Computed values

Compound & Symmetry & Case & expt. & Theory & Remark & Result \\
\hline
ordered CuAl$_{0.5}$Ga$_{0.5}$O$_2$ & #44 & - & - & r²SCAN & doubtful & hole mass (harmonic mean over directions) 4.181 m_e \\
cubic ZrO2 & Fm-3m & - & ZrO2 (monoclinic, P21/c): smallest direct gap 5.3 eV (electron energy loss spectroscopy) & GW (G0W0 from PBE) & - & calculated smallest direct gap 5.133 eV \\
Cd2AsCl & R3m & - & - & optB88-vdW & - & lowest optical phonon at the zone centre (negative if imaginary) 20.76 cm⁻¹ \\
PtPd$_2$ & #65 & - & - & SevenNet-l3i5 (machine-learned potential) & - & formation energy -0.04 eV/atom \\
Pb2ZrTiO6 & P4/mmm & at 7.5 GPa & - & PBEsol & - & lattice constant a 5.613 Å; lattice constant c 4.007 Å; density 8.543 g/cm³; mean distance to the nearest neighbour 2.121 Å; shortest distance from Pb to its first shell of neighbours 2.807 Å; longest distance from Pb to its first shell of neighbours 2.821 Å \\
Pb$_4$C$_3$Ge & #8 & - & - & SevenNet-0 (machine-learned potential) & - & formation energy 0.69 eV/atom \\
Ba$_2$HfPbO$_6$ & #123 & - & - & PBE & - & volume 15.6 Å³/atom \\
Zn3STe2 & P3m1 & - & - & GW (G0W0 from PBE) & - & calculated smallest direct gap 0.972 eV \\
Ta$_3$SnO$_6$ & #193 & - & - & MACE-MPA-0 (machine-learned potential) & without LO-TO splitting & highest zone-center phonon 565 cm-1 \\
PbTa$_2$O$_6$ & #62 & +1.6% strain applied along the [001] axis & - & PBEsol & - & lattice constant a 10.98 Å; lattice constant b 7.627 Å; lattice constant c 5.756 Å; density 9.162 g/cm³; mean distance to the nearest neighbour 2.014 Å; shortest distance from Pb to its first shell of neighbours 2.561 Å \\
TiSiO4 & P-421m & - & - & PBE & without LO-TO splitting & highest zone-center phonon 834 cm-1 \\
ReO3-type MoO$_3$ & #221 & cell parameters taken from OsO$_3$ & - & r²SCAN & - & bulk modulus 286 GPa \\
NaPd$_2$O$_3$ & #166 & - & - & MACE-MPA-0 (machine-learned potential) & - & formation energy -0.89 eV/atom \\
PbSn$_4$Te$_5$ & #139 & - & - & PET-OMAD-S (machine-learned potential) & - & volume 31.5 Å³/atom \\
SnSi$_5$C$_6$ & #5 & 15 GPa & - & LDA & - & volume 10.3 Å³/atom \\
MgCr$_2$Se$_4$ & #227 & 5 GPa & - & PBE & - & bulk modulus 88 GPa \\
orthorhombic NiGe & Pnma & -1% biaxial strain in the (010) plane & - & PBE & - & longest distance from Ni to its first shell of neighbours 2.818 Å; strain normal to the (010) plane 1.281 % \\
2H-ScCuO2 & P63/mmc & +2.4% biaxial strain in the (10-10) plane, other dimensions held & - & r²SCAN & without LO-TO splitting & highest zone-center phonon 683 cm-1 \\
MnFe2Pt3Ni6 & Pmm2 & +3% shear strain between [001] and [100] & - & PBEsol & - & density of states within about 0.4 eV of the Fermi level 0.857 states/eV per atom; spin polarisation near the Fermi level -30.01 %; largest spin moment on one atom 3.349 μB; energy relative to the unstrained cell 4.725 meV/atom; shear stress 4.174 GPa \\
SbPbBiO6 & P312 & - & - & MACE-MPA-0 (machine-learned potential) & - & elastic constant C44 33.43 GPa; Poisson's ratio (Hill average) 0.300; longitudinal speed of sound in a polycrystal 4.212 km/s; transverse speed of sound in a polycrystal 2.251 km/s; elastic Debye temperature 296.6 K \\
ordered In$_{0.5}$Al$_{0.5}$As$_{0.5}$Sb$_{0.5}$ & #6 & - & - & PBE & - & volume 29.7 Å³/atom \\
NbWS$_3$Te & #156 & biaxially strained by -1.6% in the (0001) plane & - & PBE+D3(BJ) & - & volume 18.9 Å³/atom \\
Au$_2$PdIn & #123 & - & - & rSCAN & - & density of states within about 0.2 eV of the Fermi level 0.390 states/eV per atom; mean Fermi velocity 7.710 10⁵ m/s \\
ordered In$_{0.8}$Ga$_{0.2}$Sb & #160 & - & - & MACE-MPA-0 (machine-learned potential) & - & formation energy -0.12 eV/atom \\
ordered WSe$_{1.5}$S$_{0.5}$ & - & nanosheet, ε$_{biax}$ = +1% in plane & - & PW91 & - & electron effective mass 0.34 m_e \\
SiCO4 & Cmmm & at 4 GPa & - & PBE+D3(BJ) & - & volume 7.4 Å³/atom \\
Ca$_2$InGe & #69 & cell parameters taken from Ca$_2$CdGe & - & WC & - & density of states within about 0.4 eV of the Fermi level 0.461 states/eV per atom \\
ordered In$_{0.5}$Ga$_{0.25}$Al$_{0.25}$N & #156 & P3m1 ordered phase, 30% dissimilar pairs & - & HSE06@PBE & - & calculated band gap 1.37 eV \\
ordered Al$_{0.5}$Ga$_{0.5}$P & #115 & - & - & LDA & doubtful & electron effective mass 0.47 m_e \\
MgCu$_2$VO$_4$ & #187 & biaxially strained by -0.5% in the (0001) plane & - & PBE & - & energy relative to the unstrained cell 0.544 meV/atom \\
GeTiO$_4$ & #149 & +1% equibiaxial strain in (0001), other strain components zero & - & PBEsol & doubtful & hole mass (harmonic mean over directions) 2.461 m_e \\
LaYTaNbO$_8$ & #3 & biaxially strained by -0.75% in the (001) plane & - & PBEsol & - & electron effective mass 2.12 m_e \\